Simulation summary

DFT-r2SCAN predicts that MnP-type FeAs [Pnma] (-1.2% (010) biaxial strain) has a maximum local spin moment of 1.843 μB. In the lab, unstrained FeAs (MnP type, Pnma) shows an ordered moment of 0.5 μB (for Fe, double helix magnetic order).

DFT-PBEsol predicts that rhombohedral potassium chromium selenide KCrSe2 [R-3m] has a maximum local spin moment of 2.859 μB.

DFT-r2SCAN predicts that monoclinic tin nickel fluoride SnNiF4 [C2/c] has a maximum local spin moment of 1.760 μB.

DFT-HSE06 predicts that trigonal gadolinium lutetium oxide GdLuO3 [P3m1] (with the lattice vectors of LaLuO3) has a maximum local spin moment of 6.848 μB.

DFT-PBE predicts that rhombohedral K-Ni-In compound K4Ni7In2 [R-3m] has a maximum local spin moment of 0.710 μB.

DFT-r2SCAN gives rhombohedral silver chromium manganese oxide Ag2CrMn3O8 [R-3m] a maximum local spin moment of 3.520 μB.

DFT-PBE predicts that cubic TiNi4GeO8 [F-43m] (+2.25% (111) biaxial strain) has a maximum local spin moment of 1.574 μB.

PBE+U predicts that Ba4Ni6MoO16 [Fmm2] has a maximum local spin moment of 2.040 μB.

PBE+U predicts that trigonal Ni2K2Si2O7 [P-31m] has a maximum local spin moment of 1.810 μB.

DFT-r2SCAN predicts that monoclinic magnesium nickel rhodium oxide Mg2NiRhO5 [Cc] has a maximum local spin moment of 1.720 μB.

PBE+U predicts that FePO3 [R3m] (-1.5% biaxial strain in the (0001) plane) has a maximum local spin moment of 4.081 μB.

DFT (LDA) gives monoclinic MnSbSe2I [C2/m] (antiferromagnetic order between adjacent (001) planes) a maximum local spin moment of 4.259 μB and a ΔE vs. FM start of -82.75 meV per Mn atom.

DFT-PBEsol predicts that cubic manganese iron indium oxide MnFeIn4O8 [F-43m] (remark: not the ground state) has a maximum local spin moment of 4.387 μB.

DFT-PBE gives cubic Mn2ScSbO6 [Fm-3m] (remark: not the ground state) a maximum local spin moment of 4.565 μB. Measurements on Mn2ScSbO6 (R3) find an ordered moment of 4.62 μB (for Mn, 4 K, neutron powder diffraction).

DFT-PBEsol predicts that olivine FeLiPO4 (remark: not the ground state) has a maximum local spin moment of 3.331 μB. When FeLiPO4 (Pnma) is measured, the ordered moment is 4.09 μB (olivine, orthorhombic, for Fe, quoted from earlier work).

DFT-PBEsol gives rutile MnF2 [P42/mnm] (remark: not the ground state) a maximum local spin moment of 4.176 μB. Experiment gives it an ordered moment of 5 μB (rutile, for Mn).

LAK predicts that monoclinic Mn3Li3SbO8 [C2/m] (+3.6% (001) biaxial strain) has a maximum local spin moment of 4.499 μB.

DFT-PBEsol predicts that hexagonal Gd2O3 [P-3m1] has a maximum local spin moment of 6.778 μB and an energy per atom referenced to the C2/m structure of 6.72 meV per atom.

DFT-PBE gives Sr2CrVO6 [Fm-3m] a maximum local spin moment of 2.318 μB.

DFT-PBE gives rhombohedral titanium vanadium oxide TiVO3 [R3c] (-2.4% (11-20) biaxial strain) a maximum local spin moment of 1.415 μB and an average in-plane stress (tensile positive) of -4.956 GPa.

HSEsol predicts that hexagonal Mn2Ba2Sb2O [P63/mmc] (remark: not the ground state) has a maximum local spin moment of 3.844 μB.

DFT-PBE predicts that La6Rh4Co13 [Im-3m] has a maximum local spin moment of 1.470 μB.

DFT-r2SCAN gives monoclinic sodium titanium manganese oxide Na2Ti7Mn2O19 [C2/m] a maximum local spin moment of 2.820 μB.

TPSS gives orthorhombic hafnium niobium titanium oxide HfNbTi2O8 [Cmmm] a maximum local spin moment of 0.315 μB.

PBE+U predicts that orthorhombic europium cobalt boride Eu2CoB10 [Pbam] has a maximum local spin moment of 6.610 μB.

DFT-PBE predicts that a free-standing 2D crystal of cobalt chloride CoCl2 (uniaxial strain εxx = +0.75%, x ∥ shortest lattice vector) has a maximum local spin moment of 2.507 μB.

DFT-PBEsol predicts that cubic cobalt oxide Co3O4 [Fd-3m] (at p = 8 GPa) (remark: doubtful) has a maximum local spin moment of 2.117 μB. In the lab, Co3O4 (normal spinel, Fd-3m) at ambient pressure shows an ordered moment of 3.02 μB (for Co).

LAK predicts that Ba2SrIrO6 [Fm-3m] (remark: not the ground state) has a maximum local spin moment of 1.788 μB.

PBE+U predicts that monoclinic silver iron fluoride AgFe3F10 [Cc] has a maximum local spin moment of 4.370 μB.

DFT-PBEsol predicts that LiCaCrF6 [P-31c] (+4.5% shear strain between [1-100] and [0001]) has a maximum local spin moment of 2.348 μB, a strain-induced change in total energy of 3.518 meV per atom and a stress in shear of 2.058 GPa.

DFT-r2SCAN predicts that rhombohedral calcium nickel iridium oxide Ca7NiIr2O12 [R32] has a maximum local spin moment of 1.590 μB.

PBE+U predicts that monoclinic mercury iron vanadium oxide HgFeV3O10 [C2/m] has a maximum local spin moment of 3.680 μB.